Simulation summary

When m-HfO2 is calculated with MACE-MPA-0+D3(BJ) (machine-learned potential), the volume per atom is 11.6 Å³ per atom. Experimentally, it has a volume of 11.53 Å³/atom (diffraction).
When CsCl-type CsI (Pm-3m) is calculated with r2SCAN, the computed smallest direct gap is 4.579 eV. As measured, CsI (Pm-3m) has a band gap of 6.4 eV (B2 (CsCl type), at zero pressure).
We ran SevenNet-l3i5+D3(BJ) (machine-learned potential) on Ba3HfO9Ti2 (Amm2) (ε = +2.4% along [001], all other strain components zero) and found that its ΔE vs. the undeformed cell is 4.907 meV per atom and its σ_uniaxial (tensile > 0) is 4.623 GPa.
We ran HSE06 on BiMn2O6Sr (I4mm) (ferromagnetically ordered) and found that its largest on-site spin moment is 3.055 μ_B.
When Bi2GeTe4 (R-3m) (at p = 8 GPa) is calculated with LDA, the volume per atom is 27.3 Å³ per atom. Experimentally, Bi2GeTe4 (R-3m) at ambient pressure has a volume of 29.61 Å³/atom (diffraction).
We ran mBJ on Ba2O6SnZr (Fm-3m) (at the lattice parameters of Ba2TiSnO6) and found that its m_e* is 1.38 m_e.
When LiFeP (P4/nmm) (+3% uniaxial strain along [001]) is calculated with r2SCAN, the volume per atom is 13.4 Å³ per atom.
We ran SevenNet-0 (machine-learned potential) on Sr3Hf2SnO9 (P4/mmm) and found that its formation energy per atom is -3.01 eV per atom.
We ran LDA on O5PSb (C2/c) ([010], [100] shear strain component = +3.6%) and found that its m_e* is 0.67 m_e.
When InN2Sc (P3m1) ((0001) plane strained biaxially by -1%) is calculated with PBEsol, the static relative permittivity is 12.7.
When TiMoN (I41md) (+1.6% biaxial strain in the (001) plane) is calculated with SevenNet-l3i5 (machine-learned potential), the ΔE vs. the undeformed cell is 8.017 meV per atom and the mean in-plane stress σ_∥ (positive = tensile) is 6.260 GPa.
We ran SevenNet-0 (machine-learned potential) on AlMnNi2 (Fm-3m) (+3% uniaxial deformation along [001]) and found that its ΔE vs. the undeformed cell is 0.479 meV per atom and its σ_uniaxial (tensile > 0) is 0.387 GPa.